Simulation summary

PBEsol run on LuOF (lutetium oxyfluoride) (R-3m, no. 166) finished: E_f = -3.6 eV per atom
r2SCAN+rVV10 run on Sb4S3Se3 (P2/m) finished: E_f = -0.3 eV per atom
PBEsol run on Co4WTi (R-3m, no. 166) finished: E_f = -0.2 eV per atom
AM05 run on NiAs-type chromium antimonide, input space group Pnma, No. 62 (remark: doubtful: it includes the strain energy of another functional's geometry) finished: E_f = 0.2 eV per atom; vs lab value: formation enthalpy = -6 kJ/mol, or -0.031 eV per atom (give or take 0.028, at 298 K, by direct synthesis calorimetry)
vdW-DF-cx run on rhombohedral lanthanum aluminate finished: E_f = -3.6 eV per atom; vs lab value: formation enthalpy = -1801.6 kJ/mol, or -3.7345 eV/atom (perovskite, 298 K)
LDA run on Mo2NbS3Se3 (P3m1, no. 156) (remark: doubtful: it includes the strain energy of another functional's geometry) finished: E_f = -1.0 eV per atom
PBEsol run on Mg3Cd2S3Se2 (R3m, no. 160) finished: E_f = -1.0 eV per atom
PBEsol run on BeAu (Pm-3m, no. 221) finished: E_f = -0.2 eV per atom
LDA run on Si4C3Ge (Amm2, no. 38) (remark: doubtful: it includes the strain energy of another functional's geometry) finished: E_f = 0.2 eV per atom
PBEsol run on V4TiZrSi12 (P2, no. 3) finished: E_f = -0.6 eV per atom
PBE+U run on Li5Fe2V5O12 (C2) finished: E_f = -2.3 eV per atom
PBEsol run on ZrSiC2 (R3m, no. 160) finished: E_f = 0.0 eV per atom
PBEsol run on Co2SeS (P-6m2, no. 187) finished: E_f = -0.3 eV per atom
WC run on Ge3Se2S4 (P-1, no. 2) (remark: doubtful: it includes the strain energy of another functional's geometry) finished: E_f = -0.3 eV per atom
r2SCAN run on 1T-titanium diselenide (remark: doubtful: it includes the strain energy of another functional's geometry) finished: E_f = -1.3 eV per atom
PBEsol run on Cu5Mg3O8 (Pm, no. 6) finished: E_f = -1.3 eV per atom
PBE run on W2LiO6 (Fm-3m, no. 225) (remark: doubtful: it includes the strain energy of another functional's geometry) finished: E_f = -2.2 eV per atom
PBEsol run on AlGaO3 (R3c, no. 161) finished: E_f = -2.5 eV per atom
WC run on HgCdS2 (P63mc) finished: E_f = -0.4 eV per atom
PBEsol run on PtCoNi2B2 (Fmm2) finished: E_f = -0.2 eV per atom
PBE run on HgCdSSe (R3m, no. 160) finished: E_f = -0.4 eV per atom
PBE+D3(BJ) run on SnPbBr6 (R3, no. 146) finished: E_f = -1.0 eV per atom
PBE+U run on CoAg2GeO4 (Pc, no. 7) finished: E_f = -1.2 eV per atom
r2SCAN run on HgBiO2 (C2/m) (remark: doubtful: it includes the strain energy of another functional's geometry) finished: E_f = -0.8 eV per atom
SevenNet-l3i5 (machine-learned potential) run on Sn2PbBaO6 (Amm2, no. 38) finished: E_f = -1.8 eV per atom
PET-OMAD-S (machine-learned potential) run on YSc3Ga3N7 (R3m) finished: E_f = -1.2 eV per atom
PBE+U run on Rb3CrF6 (Fm-3m) finished: E_f = -3.1 eV per atom
rSCAN run on NbNi9Al2 (P4/mmm) (remark: doubtful: it includes the strain energy of another functional's geometry) finished: E_f = -0.4 eV per atom
PBE run on V2CdGeO6 (R3, no. 146) finished: E_f = -1.8 eV per atom
PBEsol run on LiCaO2 (P4/mmm, no. 123) finished: E_f = -2.0 eV per atom
PBE run on Al4CoPr (Pmma, no. 51) finished: E_f = -0.5 eV per atom
PBE+U run on MgCr3O6 (Cmmm) finished: E_f = -2.2 eV per atom